[SevenNet-0 (machine-learned potential)] BaSr3Cl4F4 (space group I4mm, tetragonal): B0 = 46 GPa
[BLYP] HfPtPdZn (space group I-4m2, tetragonal): E_form = -0.79 eV atom⁻¹
[PET-MAD-S 1.6 (machine-learned potential)] Hg4MgS4Te (space group Imm2, orthorhombic): lowest optical-branch frequency at the BZ center (negative for an imaginary mode) = 17.25 1/cm
[SevenNet-0 (machine-learned potential)] PbRuTeO6 (space group P312, trigonal): second-order elastic constant C44 = 26.99 GPa, VRH Poisson's ratio = 0.334, polycrystalline longitudinal elastic wave velocity vl = 4.109 km s⁻¹, isotropic aggregate VS = 2.053 km s⁻¹, Debye temperature from elastic constants = 280.1 K
[r2SCAN+rVV10] InAl4Sb4P (space group Cm, monoclinic): calculated direct gap Eg,dir = 1.014 eV
[r2SCAN0] InGa2P3 (space group P63mc, hexagonal): calculated energy band gap = 2.61 eV
[r2SCAN meta-GGA] PtGaGe (space group F-43m, cubic): average volume per atom = 17.7 Å^3/atom
[r2SCAN meta-GGA] Tl4As3Bi (space group P-43m, cubic): average volume per atom = 33.3 Å^3/atom
[SevenNet-0 (machine-learned potential)] InAu2ZnAl (space group P3m1, trigonal): second-order elastic constant C44 = 7.27 GPa, VRH Poisson's ratio = 0.449, polycrystalline longitudinal elastic wave velocity vl = 3.109 km s⁻¹, isotropic aggregate VS = 0.946 km s⁻¹, Debye temperature from elastic constants = 118.4 K
[r2SCAN meta-GGA] Rb3SbF6 (space group R3): E_form = -2.79 eV atom⁻¹
[DFT (PBEsol)] Ga2NP (space group P3m1, trigonal), (10-10) plane strained biaxially by +2.4%: direction-averaged Drude plasma frequency = 1.987 eV, ρ × λ (directional average) = 70.11 10⁻¹⁶ Ω m², elastic strain energy = 11.78 meV per atom, direction-averaged in-plane stress σip (positive for tension) = 4.984 GPa
[DFT (PBEsol)] yttrium oxyselenide (Y2O2Se) (space group I4/mmm, tetragonal): average volume per atom = 17.2 Å^3/atom
[rev-vdW-DF2] germanium diselenide (GeSe2) (space group C222, orthorhombic): average volume per atom = 26.2 Å^3/atom
[r2SCANh] Cd3HgS2Se2 (space group R3m, rhombohedral), (10-10)-plane biaxial strain: +3%, cell clamped out of plane: calculated direct gap Eg,dir = 0.967 eV, elastic strain energy = 18.19 meV per atom, direction-averaged in-plane stress σip (positive for tension) = 3.369 GPa
[r2SCAN meta-GGA] NaSr2RbCl6 (space group R3): calculated direct gap Eg,dir = 5.928 eV
[DFT (PBEsol)] PdAu (space group P-3m1, trigonal) (remark: doubtful): basal-plane ρe-ph at 300 K = 8.432 uOhm cm [lab value: PdAu (alloy, Fm-3m): resistivity = 23.53 μΩ cm (293 K, recommended value from a critical evaluation of measurements)]
[r2SCAN meta-GGA] Ag4Ti2SeSTe4 (space group Cm, monoclinic): electron effective mass m* = 0.64 m₀
[HSE06 hybrid DFT] Cu4S3O (space group I-42m, tetragonal), at 2.5 GPa: DOS within ~0.2 eV of EF = 0.325 states/eV per atom
[HSE06 hybrid DFT] HgCd3STe3 (space group R3m, rhombohedral): calculated energy band gap = 0.64 eV
[HSE06 hybrid DFT] BaBSe3 (space group P1, triclinic): calculated direct gap Eg,dir = 2.132 eV
[r2SCAN meta-GGA] W2Nb2Si3Ge (space group Pm): DOS within ~0.2 eV of EF = 0.439 states/eV per atom
[r2SCAN meta-GGA] K3HF2 (space group P-3m1, trigonal): average volume per atom = 19.8 Å^3/atom
[TPSS] B2 W0.5Mo0.5: DOS within ~0.2 eV of EF = 0.512 states/eV per atom, Fermi velocity averaged over the Fermi surface = 6.311 10⁵ m/s
[r2SCAN meta-GGA] potassium indium tungstate (KInW2O8) (space group P-3m1, trigonal), with the lattice vectors of RbInW2O8: lowest optical-branch frequency at the BZ center (negative for an imaginary mode) = 33.72 1/cm, mean high-frequency relative permittivity = 2.716, directionally averaged long-wavelength refractive index = 1.648, signed birefringence (nε − nω) = -0.034
[r2SCAN meta-GGA] TiW2CN2 (space group P3m1): unit-cell parameter a = 2.885 Å, c lattice constant = 8.459 Å, density ρ = 12.40 g/cm^3, mean distance to the closest neighbouring atom = 2.150 Å
[r2SCAN meta-GGA] strontium carbonate (SrCO3) (space group Imm2, orthorhombic): E_form = -2.43 eV atom⁻¹ [lab value: SrCO3 (Pnma): formation enthalpy = -279.2 kcal/mol (crystalline)]
[r2SCAN meta-GGA] RbKNaTaSe4 (space group I-4, tetragonal): calculated energy band gap = 2.50 eV
[rVV10] TiAuCl6 (space group P-1, triclinic) (remark: without LO-TO splitting): highest Γ-point phonon frequency = 356 1/cm
[DFT-LDA] PbZn3SSe3 (space group Cm, monoclinic): E_form = -0.50 eV atom⁻¹
[PET-OMat-S (machine-learned potential)] Fe3AlNi2 (space group P3m1, trigonal): B0 = 112 GPa
[rigid-ion Morse (force field)] spinel nickel germanate, (001) plane strained biaxially by -2%: average volume per atom = 9.9 Å^3/atom
[DFT (PBEsol)] Al2AuCu9 (space group P-3m1): average volume per atom = 12.3 Å^3/atom